{"compound": "ordered Zr0.5Ti0.5S2", "space_group": "I-4", "method": "GGA-PBEsol", "static ε_r": 10.0}
{"compound": "KAuPSe3", "space_group": "C2/m", "system": "-1.2% uniaxial strain along [100]", "measured": "unstrained KAuPSe3 (C2/m): band gap 1.93 eV (powder, 295 K, diffuse reflectance absorption edge)", "method": "HSE", "calculated bandgap energy [eV]": 2.07}
{"compound": "Al6 Cu2 Nb1", "space_group": "Fmmm", "method": "r²SCAN", "density of states N(E) averaged over approximately E_F ± 0.2 eV [states/eV per atom]": 0.343}
{"compound": "beta-cristobalite SiO2", "space_group": "I-42d", "method": "GLLB-SC", "directionally averaged hole effective mass (harmonic mean) [m_0]": 2.942}
{"compound": "Co7 Fe2 Pt3", "space_group": "Cm", "method": "EAM (force field)", "cell volume per atom [Å3/atom]": 11.9}
{"compound": "Ge2SSe", "space_group": "Pmn21", "system": "-0.8% biaxial strain in the (010) plane", "method": "DFT-LDA", "remark": "doubtful: it relaxed to a cell whose proportions differ from the given one's by over 8%", "electron effective mass m* [m_0]": 0.20}
{"compound": "Ni2 Si2 Zr1", "space_group": "I4/mmm", "system": "applied [100]–[001] shear of +4.5%", "method": "mBEEF", "density of states N(E) averaged over approximately E_F ± 0.2 eV [states/eV per atom]": 0.530}
{"compound": "Cs2 F6 Ir1", "space_group": "Fm-3m", "system": "under biaxial strain of +1% in the (111) plane", "measured": "unstrained Cs2 F6 Ir1 (P-3m1): volume 18.78 Å³/atom (296 K, diffraction)", "method": "CHGNet 0.3.0 (machine-learned potential)", "cell volume per atom [Å3/atom]": 22.0}
{"compound": "Al2 B2 Cu2 Ni1", "space_group": "Cmmm", "method": "GGA-PBEsol", "density ρ [g/cm^3]": 5.812, "average nearest-neighbor distance ⟨d_NN⟩ [Å]": 2.123, "unit cell dimension a [Å]": 3.014, "unit cell dimension b [Å]": 15.79, "lattice constant c [Å]": 3.138, "mean distance between the copper site and the 6 closest atoms [Å]": 2.294}
{"compound": "RbYbO2", "space_group": "R-3m", "measured": "volume 16.15 Å³/atom (diffraction)", "method": "MACE-MPA-0 (machine-learned potential)", "cell volume per atom [Å3/atom]": 17.5}
{"compound": "In1 N6 Sc4 Y1", "space_group": "P3m1", "method": "GGA-PBEsol", "lowest Γ-point phonon frequency excluding acoustic modes (imaginary reported as negative) [cm-1]": 86.53}
{"compound": "CSe2", "space_group": "Cmce", "method": "HSE", "calculated bandgap energy [eV]": 2.62}
{"compound": "Mn1 Pd1", "space_group": "P4/mmm", "system": "+1.5% uniaxial strain parallel to [001]", "method": "GGA-PBEsol", "mean strain normal to the load axis [%]": -0.619}
{"compound": "Ca1 O4 Sn2 Zn1", "space_group": "Imm2", "method": "r2SCAN+D3(BJ)", "calculated minimum vertical band gap [eV]": 2.022}
{"compound": "Ni2Cu5", "space_group": "C2/c", "method": "r²SCAN", "mean distance between the nickel site and the 12 closest atoms [Å]": 2.502}
{"compound": "As1 F3", "space_group": "Ama2", "method": "optB88-vdW", "cell volume per atom [Å3/atom]": 16.5}
{"compound": "Ag1 Gd1 Mg2", "space_group": "I4/mmm", "system": "at 1.5 GPa", "method": "GGA-PBEsol", "calculated bandgap energy [eV]": 0.00}
{"compound": "CoCl3", "space_group": "R-3", "method": "rev-vdW-DF2", "remark": "doubtful: two programs disagree under rev-vdW-DF2", "calculated bandgap energy [eV]": 1.04}
{"compound": "K2NiCl5", "space_group": "I4mm", "method": "PBEsol+DMFT", "largest local d moment surviving at long times in the paramagnet [Bohr magnetons]": 1.024, "instantaneous d-shell moment (maximum over sites) [Bohr magnetons]": 1.389}
{"compound": "PbZrO3", "space_group": "Amm2", "system": "-1.5% uniaxial strain along [001]", "method": "CHGNet 0.3.0+D3(BJ) (machine-learned potential)", "ΔE vs. the undeformed cell [meV/atom]": 0.933, "uniaxial stress (+ tensile, − compressive) [GPa]": -1.351}
{"compound": "Nb2 Ru1", "space_group": "P-3m1", "method": "HSE", "density of states N(E) averaged over approximately E_F ± 0.2 eV [states/eV per atom]": 0.306}
{"compound": "Ag1 Ba2 Pt3 Sn4", "space_group": "P-4m2", "method": "HSEsol+SOC", "calculated bandgap energy [eV]": 0.00}
{"compound": "Fe1 Pd1 Se4", "space_group": "P21/c", "method": "PBEsol+DMFT", "largest local d moment surviving at long times in the paramagnet [Bohr magnetons]": 0.327, "instantaneous d-shell moment (maximum over sites) [Bohr magnetons]": 1.674, "m*/m_band": 1.260}
{"compound": "Mg1 O6 Sb2", "space_group": "P-421m", "method": "GGA-PBEsol", "Hill shear modulus [GPa]": 79.05, "Young's modulus (Voigt–Reuss–Hill average) [GPa]": 203.6, "c11 [GPa]": 213.7, "c12 [GPa]": 147.1, "c13 [GPa]": 106.0, "c33 [GPa]": 296.1}
{"compound": "wurtzite CdSe", "measured": "electron mass 0.13 m_e (at Γ)", "method": "mBJ", "electron effective mass m* [m_0]": 0.17}
{"compound": "face-centered cubic Pt", "measured": "band gap 0 eV (a metal, no gap)", "method": "AM05", "calculated bandgap energy [eV]": 0.00}
{"compound": "Ge4RuP4", "space_group": "P1", "system": "-2.25% uniaxial strain along [100]", "method": "GGA-PBEsol", "directionally averaged hole effective mass (harmonic mean) [m_0]": 0.542, "ΔE vs. the undeformed cell [meV/atom]": 4.060, "uniaxial stress (+ tensile, − compressive) [GPa]": -3.109}
{"compound": "Cu1 O5 Sr4", "space_group": "I4/m", "method": "r²SCAN", "E_f [eV/atom]": -2.41}
{"compound": "Cr1 Ni6 Y1", "space_group": "P4/mmm", "method": "GGA-PBEsol", "calculated bandgap energy [eV]": 0.00}
{"compound": "Re1 S2 Se2 Sn1", "space_group": "P-3m1", "method": "HSE", "magnetic moment [μ_B/atom]": 0.50}
{"compound": "Ca1 La2 Nb2 O9", "space_group": "I4/mmm", "method": "HSE", "density ρ [g/cm^3]": 5.587, "average nearest-neighbor distance ⟨d_NN⟩ [Å]": 2.098, "unit cell dimension a [Å]": 3.919, "lattice constant c [Å]": 25.07, "mean distance between the calcium site and the 12 closest atoms [Å]": 2.718}
{"compound": "C1 Ge1 Sn1", "space_group": "Fdd2", "method": "r²SCAN", "cell volume per atom [Å3/atom]": 18.5}